Simulation summary

formula; space group; system; theory; remark; result; measured
BaPtH4; I4/mcm; -; r2SCAN+rVV10; -; volume 13.9 Å³ per atom; -
InSI (indium thioiodide); Pmmn; -; r2SCAN+rVV10; -; volume 30.8 Å³ per atom; -
AgPH2Se2; C2/m; -; r2SCAN meta-GGA; -; "density-of-states mass of the electrons 0.80 mₑ; electron mass in the lightest direction 0.33 mₑ; electron mass in the heaviest direction 0.86 mₑ; electrons' distance to the next band at their edge 1.16 eV; density-of-states mass of the holes 1.90 mₑ; hole mass in the lightest direction 0.42 mₑ"; -
TiWB2O8; I-4m2; -; r2SCAN meta-GGA; -; formation energy -2.62 eV per atom; -
α-germanium(II) selenide; Pnma; -; optB86b-vdW; -; magnetic moment 0.00 μB per atom; -
ZrAuIn; F-43m; -; r2SCAN meta-GGA; -; static dielectric constant 23.7; -
KI2O5F; Pc; -; r2SCAN+rVV10; without LO-TO splitting; highest zone-center phonon 858 cm⁻¹; -
Cs2SnSiH6; R3m; -; r2SCAN+rVV10; -; volume 20.1 Å³ per atom; -
Ca2HgO2Cl2; C2/m; -; G₀W₀@r2SCAN (with r2SCAN's spin-orbit coupling added); -; "calculated least direct gap by G0W0 with spin-orbit coupling 6.14 eV; calculated excess of the least direct gap over the band gap by G0W0 with spin-orbit coupling 0.27 eV"; -
PtAg; P6_3/mmc; -; DFT (PBEsol); -; resistivity at 300 K of a square wire 8 nm wide 9.8 μΩ cm; -
CaCu2SnP2; P-3m1; -; r2SCAN meta-GGA; -; formation energy -0.45 eV per atom; -
RbTiF5; Pmmn; -; HSE06 hybrid DFT; -; calculated least direct gap 6.27 eV; -
Sr2SmTaO6; P21/c; -; r2SCAN, of the electrons alone, at long wavelengths; -; "refractive index 2.023; birefringence 0.013"; -
Ti2O3(C2O4); C2/m; -; r2SCAN, of the electrons alone; -; "birefringence 0.257; refractive index 2.074"; -
LiHfAuZn; F-43m; -; r2SCAN meta-GGA; -; formation energy -0.40 eV per atom; -
K2Na2Se3S3; P2_1; -; r2SCAN+rVV10; -; "density 3.02 g/cm³; energy above competing phases 21 meV/atom; cohesive energy 3.02 eV/atom"; -
ThNCl; P4/nmm; -; r2SCAN+D4; -; static dielectric constant 21.7; -
SnBrF; Pnma; -; r2SCAN+rVV10; -; "highest vibration at Γ, without the longitudinal shift 320 cm⁻¹; strongest Raman line between 120 and 400 cm⁻¹ 156 cm⁻¹; scattering efficiency of the strongest Raman line between 120 and 400 cm⁻¹ 1531.9 10⁻⁹ per cm and steradian; scattering efficiency of all the Raman lines between 120 and 400 cm⁻¹, longitudinal ones aside 1770.9 10⁻⁹ per cm and steradian; share of the strongest Raman line between 120 and 400 cm⁻¹ in the spectrum's area 56 %"; -
ScNbIr2Bi2; I-42d; -; r2SCAN+rVV10; -; "hole mass in the heaviest direction 1.96 mₑ; holes' distance to the next band at their edge 0.00 eV; electrons' least distance to the next band, among the states near their edge 0.00 eV; holes' least distance to the next band, among the states near their edge 0.00 eV; mean mass of the heavier carrier 1.14 mₑ"; -
BaAuH; P4/nmm; -; r2SCAN+rVV10; -; formation energy -0.52 eV per atom; -
LuThSb2Te2; P4mm; -; r2SCAN+rVV10; -; "density 8.82 g/cm³; energy above competing phases -14 meV/atom; cohesive energy 4.79 eV/atom; states at Fermi level 0.22 per eV per atom"; -
GaHf2GeTe2; P-4m2; -; DFT (PBEsol); -; "phonon-limited resistivity at 300 K along the best direction 13.87 μΩ cm; ratio of the highest to the lowest resistivity by direction 4.68; phonon-limited resistivity at 77 K by Ziman's formula 2.95 μΩ cm; rise of the phonon-limited resistivity with temperature at 300 K 0.36 % per K; Drude lifetime of the electrons at 300 K 19.3 fs; plasma energy in PBEsol 3.67 eV"; -
KAu2Bi; P4/nmm; -; HSE06 hybrid DFT; -; calculated least direct gap 1.19 eV; -
SiI3 (disilicon hexaiodide); R-3; -; HSE06+D3; -; energy above competing phases -16 meV/atom; -
HgTeO3 (mercuric tellurite); Pnma; -; r2SCAN meta-GGA; -; calculated Kane energy of the transition across the least direct gap 0.07 eV; -
Hf2SnN MAX phase; P6_3/mmc; -; DFT (PBEsol); -; magnetic moment 0.00 μB per atom; -
LiMg2Ga3; Cmmm; compare: mixture; BEEF-vdW; -; "formation energy in BEEF-vdW -0.181 eV per atom; spread of the formation energy over BEEF-vdW's ensemble 0.044 eV per atom; spread of the energy above the mixture of its competing phases 33 meV per atom; share of the ensemble in which it lies below the mixture of its competing phases 50 %"; -
SrAlSnH; P3m1; -; r2SCAN meta-GGA; -; "density 4.35 g/cm³; energy above competing phases -75 meV/atom"; -
Sr2SiAs2F2; P-4m2; -; HSE06 hybrid DFT; -; calculated least direct gap 0.91 eV; -
Cu2ZnHfTe4; P-42m; -; HSE06 hybrid DFT; -; calculated band gap 2.17 eV; -
YPO4 (yttrium(III) phosphate); Cmcm; -; HSE06 hybrid DFT; -; calculated least direct gap 6.62 eV; YPO4 (I41/amd): optical gap = 8.55 eV (powder, 7 K, exciton peak in VUV luminescence excitation spectrum)
YRu; Pm-3m; -; r2SCAN meta-GGA; -; magnetic moment 0.00 μB per atom; -